Computed values

Crystal, Symmetry, System, Method, Remark, Result, measured
orthorhombic Sb2Se3, Pnma, "sheet, 1 layer", rev-vdW-DF2, -, electron affinity 4.6 eV, Sb2Se3 (Pnma): electron affinity 4.15 eV
TiZrO4, P-421m, "(100) surface, 4.8 Å film", vdW-DF-cx, -, E_vac − E_VBM 7.5 eV, -
CuAgCeGe2, I-4m2, -, MACE-MPA-0 (machine-learned potential), -, shear modulus (VRH average) 42.03 GPa; VRH Young's modulus 108.4 GPa; elastic tensor component C11 141.5 GPa; elastic tensor component C12 48.35 GPa; elastic tensor component C13 65.13 GPa; elastic tensor component C33 134.6 GPa, -
WGeSi, I4mm, -, PBE, -, lattice parameter a 3.287 Å; lattice constant c 8.083 Å; density 10.82 g/cm3; mean nearest-neighbour distance 2.648 Å; shortest nearest-neighbor distance 2.646 Å, -
NbMoReS6, Cm, -, r2SCAN+D3(BJ)-ATM, -, lowest optical phonon frequency at Γ (imaginary shown as negative) 118.2 cm^-1, -
MoHfSi, Pnma, -, PBE, doubtful: it includes the strain energy of another functional's geometry, enthalpy of formation -0.7 eV/atom, -
wurtzite SnC, P63mc, -, PW91, doubtful: it includes the strain energy of another functional's geometry, enthalpy of formation 0.8 eV/atom, -
MoVN2, P-6m2, "(11-20)-oriented surface, 5.6 Å thick film", PBEsol, -, mean nearest-neighbour distance 1.969 Å; slab thickness d between the centres of the outermost atoms 4.095 Å; shortest nearest-neighbor distance 1.859 Å, -
NbSe2, P63/mmc, -, PBEsol, -, calculated electronic band gap 0.0 eV, "band gap 0 eV (a metal, no gap)"
Ta5NbC6, C2/m, "(010) surface, 14.3 Å film", PBE, -, calculated electronic band gap 0.0 eV, -
dihafnium sulfide (Hf2S), P6_3/mmc, -, PBE, -, DOS near E_F (about ±0.2 eV) 0.435 states/eV per atom, -
MoWNb2S8, Pmm2, "neutral molybdenum on the sulfur site (Mo_S) (site 4 of 4), 24-atom simulation cell", r2SCAN+rVV10, -, "avg. 1NN radial relaxation around the defect (+ outward, − inward) -0.035 Å; largest displacement magnitude among host-lattice atoms 0.169 Å", -
ordered Sc0.5Al0.5N, P4/mmm, "(110)-oriented surface, 6.5 Å thick film", PBE, -, electron affinity 2.4 eV, -
ZrS2, -, "neutral S-on-Zr antisite in a sheet, under -0.75% of biaxial strain in its plane, 36-atom cell", r2SCAN, -, calculated widest gap in the density of states around E_F 1.555 eV; calculated energy gap between occupied and unoccupied states 1.555 eV, -
Ir3Te5Se, Cm, -, r2SCAN, -, enthalpy of formation -0.4 eV/atom, -
In2Cu2SSe3, C2, "arsenic substituting for selenium (As_Se) (site 2 of 2), with 8.33% arsenic", PBE, -, calculated energy gap between occupied and unoccupied states 0.000 eV, -
lithium calcium silicate (Li2CaSiO4), I-42m, "(100)-oriented surface, 12.6 Å thick film", rVV10, doubtful: it includes the strain energy of another functional's geometry, E_surf 1.3 J m⁻², -
L12 Cu3Pt, -, "(111)-oriented surface, 10.8 Å thick film", optB88-vdW, -, DOS near E_F (about ±0.2 eV) 0.365 states/eV per atom, -
α-quartz germanium oxide, P3_121, "(0001)-oriented surface, 5.7 Å thick film", r2SCAN+SOC, doubtful: it includes the strain energy of another functional's geometry, E_surf 1.9 J m⁻², -
ordered SnS0.5Se0.5, R-3m, "(11-20)-oriented surface, 4.2 Å thick film", r2SCAN, -, electron affinity 3.5 eV, -
yttrium pyrogermanate (Y2Ge2O7), C2/m, -, PBEsol, -, volume 14 Å³ per atom, Y2Ge2O7 (P41212): volume 13.02 Å³/atom (diffraction)
lead dibromide (PbBr2), Cmce, "2D slab, 2-layer-thick film", HSE06@PBE, -, calculated electronic band gap 3.4 eV, "bulk PbBr2 (Pnma): optical gap 3.97 eV (8 K, polarized reflectance)"
L10 IrV, -, "neutral boron interstitial (B_i), 32-atom simulation cell, +0.75% equibiaxial strain parallel to (001)", optB88-vdW, -, DOS near E_F (about ±0.4 eV) 0.933 states/eV per atom, -
TiNb3C2N2, P-6m2, "(11-20) surface, 4.6 Å film", PET-OMat-S (machine-learned potential), -, E_surf 2.6 J m⁻², -